DFT-r2SCAN gives AgBa8Mg2 in C2/m, #12 an elastic constant (C11) of 19.2 GPa, an elastic constant (C12) of 8.5 GPa, an elastic constant (C13) of 8.0 GPa, an elastic constant (C22) of 20.1 GPa, an elastic constant (C23) of 7.4 GPa and an elastic constant (C33) of 21.1 GPa. DFT-r2SCAN predicts that LaN3Ta in C2/m, #12 has a nearest neighbours (N–N) of 1.49 Å, a nearest neighbours (Ta–N) of 1.89 Å and a nearest neighbours (La–N) of 2.54 Å. r2SCAN shifted to the HSE06 gap predicts that GaIMgO6 in P-31c, #163 has an onset of direct absorption at 1 per μm of 4.60 eV, a calculated onset above band gap of 0.26 eV, an onset of direct absorption at 10 per μm of 5.42 eV, a direct absorption at 589 nm of 0.00 per μm and an efficiency of an ideal solar cell 0.5 μm thick by direct absorption of 0.0 %. DFT-r2SCAN predicts that Cu2In2S6Si in Cc, #9 has a shear modulus of 28.1 GPa, a Young's modulus of 70.5 GPa, a Poisson ratio of 0.26, a density of 4.19 g/cm³, a hydrostatic bulk modulus of 48.0 GPa and a universal anisotropy index of 0.13. As measured, Cu2In2S6Si (monoclinic) has a density of 4.2342 g/cm³ (X-ray density). r2SCAN+rVV10 gives C7H4CoO2S in C2/c, #15 a mean Bader charge (Co) of 1.18 e, a mean Bader charge (H) of 0.06 e, a mean Bader charge (C) of 0.20 e, a mean Bader charge (O) of -1.25 e and a mean Bader charge (S) of -0.34 e. r2SCAN+rVV10 gives AlLa3Se7Zn in P63, #173 a hole mass (in the ab plane) of 1.7 m_e and a hole mass (along c) of 0.57 m_e. r2SCAN+rVV10 predicts that Ca4GeI4 in C2/m has a mean Bader basin volume (Ca) of 15.3 Å³, a mean Bader basin volume (Ge) of 47.0 Å³ and a mean Bader basin volume (I) of 50.7 Å³. DFT-r2SCAN predicts that KO3 in I4/mcm has a volume of 16 Å³ per atom. When it is measured, the volume is 16.35 Å³/atom (diffraction). r2SCAN shifted to the HSE06 gap gives Cu2F9PbTl3 in C2/m, #12 a refractive index at 589 nm (perpendicular to the ab plane) of 1.79, a refractive index at 589 nm (along b) of 1.82 and a refractive index at 589 nm (along a) of 1.84. r2SCAN+U shifted to the HSE06 gap gives Co2Cs2O6Pa in P21/m, #11 a refractive index at long wavelengths of 1.95, an electronic permittivity of 3.80, a refractive index at 589 nm of 2.03, a birefringence at long wavelengths of 0.190, a birefringence at 589 nm of 0.257 and an onset of direct absorption at 1 per μm of 2.94 eV. r2SCAN+rVV10 gives Fr5O2PdSe in P4/mmm, #123 a mean Bader basin volume (Fr) of 42.2 Å³, a mean Bader basin volume (Pd) of 34.9 Å³, a mean Bader basin volume (O) of 15.3 Å³ and a mean Bader basin volume (Se) of 52.5 Å³. DFT-r2SCAN gives CCo2Ge2Sr2 in C2/m, #12 a bulk modulus of 62 GPa. r2SCAN+rVV10 gives C6H15Cl3N3Sc in P21/m, #11 a shear modulus of 4.1 GPa, a Young's modulus of 10.7 GPa, a Poisson ratio of 0.32, a density of 1.52 g/cm³, a hydrostatic bulk modulus of 9.8 GPa and a universal anisotropy index of 6.0. DFT-r2SCAN gives NaLaW2O8 in I-4 an elastic constant (C16) of 14.9 GPa. r2SCAN+rVV10 shifted to the HSE06 gap gives C11H16ClNO2 in P-1 an onset of direct absorption at 1 per μm of 4.42 eV, a calculated onset above band gap of 0.00 eV, an onset of direct absorption at 10 per μm of 4.46 eV, a direct absorption at 589 nm of 0.00 per μm and an efficiency of an ideal solar cell 0.5 μm thick by direct absorption of 0.0 %. DFT-HSE06 predicts that N6Na3PuU2 in C2/m, #12 has a calculated least direct gap of 2.04 eV. r2SCAN+rVV10 gives ITaTe4 in P-1, #2 a field gradient Vzz (Ta) of 10.3 ×10²¹ V/m², a field gradient's asymmetry (Ta) of 0.19, a quadrupole coupling size (Ta) of 787 MHz, a highest NQR line (Ta) of 168 MHz, a field gradient Vzz (I) of -34.5 ×10²¹ V/m² and a field gradient's asymmetry (I) of 0.24. DFT-r2SCAN gives Bi2RuZr6 in P-62m, #189 a shear modulus of 54.8 GPa, a Young's modulus of 142 GPa, a Poisson ratio of 0.29, a density of 8.71 g/cm³, a hydrostatic bulk modulus of 112 GPa and a universal anisotropy index of 0.19. DFT-r2SCAN gives FeLaN3 in C2/m, #12 a Neel temperature of 84 K, a mean field temperature of 984 K, a Curie Weiss temperature of -1040 K, a magnon bandwidth of 279 meV and a fastest magnon speed of 110 km/s. r2SCAN + SOC predicts that As2Ru3Ti2 in R3m, #160 has a valence split off energy of 0.12 eV, a valence spin splitting of 0.00 meV, a valence spin splitting coefficient α of 0.06 eV Å and a conduction spin splitting of 0.00 meV. r2SCAN+rVV10 predicts that CuC2S2O6F6 (copper(II) trifluoromethanesulfonate) in P-1, #2 has an elastic constant (C24) of 0.3 GPa, an elastic constant (C25) of -0.3 GPa, an elastic constant (C26) of -0.1 GPa, an elastic constant (C34) of -1.6 GPa, an elastic constant (C35) of 1.3 GPa and an elastic constant (C36) of -0.1 GPa. DFT-r2SCAN gives AgLa6Si2 in Immm, #71 an electrons per atom (filled shells, La 5d) of 2.2, a band centre from the Fermi level (filled shells, La 5d) of -1.32 eV, an electrons per atom (filled shells, La 4f) of 0.1, a band centre from the Fermi level (filled shells, La 4f) of -1.10 eV, an electrons per atom (filled shells, Ag 4d) of 9.7 and a band centre from the Fermi level (filled shells, Ag 4d) of -4.86 eV. DFT-r2SCAN predicts that YRh3Sn2 in P6/mmm has a reflectance (450 nm) of 52 %, a reflectance (550 nm) of 45 %, a reflectance (633 nm) of 62 % and a reflectance (650 nm) of 66 %. r2SCAN+U gives AmCeO7Zr2 in Imma, #74 an electron mass (along b) of 10 m_e, an electron mass (along a) of 30 m_e and an electron mass (along c) of 37 m_e. DFT-r2SCAN gives LaGa2Ge2 in I4/mmm an absorption of a small sphere in water (400 to 700 nm) of 10 μm²/μm³ and an absorption of a small sphere in water (700 to 1350 nm) of 3.0 μm²/μm³. DFT-r2SCAN gives Al6BaCo2Ga3 in P6/mmm, #191 a reflectance (450 nm) of 53 %, a reflectance (550 nm) of 54 %, a reflectance (633 nm) of 60 % and a reflectance (650 nm) of 61 %. DFT-r2SCAN gives CuLa3Zn2 in Cmmm, #65 a resistivity times mean free path along worst axis of 17.0 ×10⁻¹⁶ Ω m². DFT-HSE06 gives Bi3Na3PaSe8 in R-3m, #166 a calculated least direct gap of 1.52 eV. DFT-r2SCAN predicts that Mg23Sc6 in Fm-3m, #225 has a shear modulus of 23.3 GPa, a Young's modulus of 59.3 GPa, a Poisson ratio of 0.27, a density of 2.04 g/cm³, a hydrostatic bulk modulus of 43.7 GPa and a universal anisotropy index of 0.95. r2SCAN+rVV10 predicts that I6PdPu in C2/m, #12 has a formation energy of -0.7 eV per atom. r2SCAN+rVV10 gives AsBaCdPSr in Cmc21, #36 a nearest neighbours (Cd–As) of 2.71 Å, a nearest neighbours (Cd–P) of 2.75 Å, a nearest neighbours (Sr–As) of 3.05 Å and a nearest neighbours (Ba–As) of 3.25 Å. DFT-r2SCAN predicts that Zr3Ti2Zn3 in Immm has a plasma frequency of 2.60 eV, a rms Fermi velocity of 2.87 ×10⁵ m/s, a resistivity times mean free path of 21.9 ×10⁻¹⁶ Ω m², a lowest plasma frequency of 1.43 eV, a highest plasma frequency of 3.13 eV and a resistivity times mean free path along best axis of 15.1 ×10⁻¹⁶ Ω m².